Simulation summary

Crystal	Symmetry	Case	Method	Remark	Calculated band gap [eV]	experimental value
hexagonal PdS	P6_3/mmc	(11-20) slab, 7.2 Å film	BLYP	-	0.00	PdS (P42/m): band gap 1.6 eV (approximate, n-type)
orthorhombic CrF8Mn2Sr	Cmmm	(100) slab, 7.0 Å film	HSE06	not the ground state	2.41	-
tetragonal CaGe2PtSi	I4mm	-	r2SCAN	-	0.00	-
orthorhombic CaGa2Ru	Pnma	(100) slab, 3.7 Å film	HSE06	-	0.00	-
tetragonal GaPdRuZr	I-4m2	-	HSEsol	-	0.00	-
orthorhombic FO7SbTa2	Cmmm	-	PBEsol	-	1.38	-
La5RuSe4	I4/m	-	PBEsol	-	0.00	-
alpha-quartz GeO2	P3_121	(10-11) slab, 3.4 Å film	HISS	-	3.02	bulk GeO2 (hexagonal, quartz type, P3121): band gap 6.6 eV
Pd3Au2SnAs2	Cm	-	HSE06	-	0.00	-
tetragonal CuGe2Hf	P4/nmm	(101) slab, 3.5 Å film	r2SCAN+SOC	-	0.00	bulk CuGe2Hf (P4/nmm): band gap 0 eV (a metal, no gap)
monoclinic BaCdCs2S4Zn	Cm	-	B1WC	-	3.00	-
rhombohedral AsSe3Sn	R3m	sheet, 1 layer	r2SCAN+D3(BJ)	-	0.00	-
tetragonal Al5CoCu3Ni	P4mm	-	HSEsol	-	0.00	-
monoclinic ordered BiSbS1.5Te1.5	Pm	-	sX-LDA	-	0.38	-
orthorhombic ordered PbS0.8Te0.2	Immm	(100) slab, 8.5 Å film	HSE06	-	1.21	-
HfMnRhTi	-	(110) film, about 9 Å thick, with Cu for the outermost Mn	HISS	-	0.00	-
ScCu2Si	Cmcm	-	HISS	-	0.00	-
orthorhombic ordered ZrTa0.5Nb1.5N	Imma	-	HSE06	-	0.00	-
hexagonal Cu2GaMg3Y3	P-62m	(10-10) slab, 12.9 Å film	HISS	-	0.00	-
Rh2ZnGe	P4/mmm	-	HSEsol	-	0.00	-
Ir2AuZn3	P4/mmm	(110) surface, 4.4 Å film	HSE06	-	0.00	-
rhombohedral CoPt3	R-3m	-	HSE06	-	0.00	-
orthorhombic CoTi	Pnma	(100) slab, 5.2 Å film	PBEsol	-	0.00	bulk CoTi (Pm-3m): band gap 0 eV (a metal, no gap)
Pd2CuAl	Pmmm	-	HSE06	-	0.00	-
SrNi2Ga2	Fddd	(010) surface, 7.8 Å film	r2SCAN+rVV10	-	0.00	-
cubic Ca6FNSiSn	F-43m	-	HSEsol+SOC	-	0.56	-
trigonal Al2OTi6	P-3m1	(0001) slab, 9.3 Å film	HSE06	-	0.00	-
trigonal CoO6SeSr	P312	(11-20) slab, 7.3 Å film	r2SCAN	-	0.74	-
orthorhombic Cl2HLa	Cmcm	-	HSE06+D3	-	5.79	-
rhombohedral C2Hf3	R-3m	(11-20) slab, 9.8 Å film	r2SCAN	-	0.00	-
In4AlP3SbAs	Cm	-	GW (G₀W₀@HSE06)	-	1.06	-
tetragonal Ge2Ir2La	P4/nmm	(100) slab, 4.3 Å film	HSE06	-	0.00	bulk Ge2Ir2La (P4/nmm): band gap 0 eV (a metal, no gap)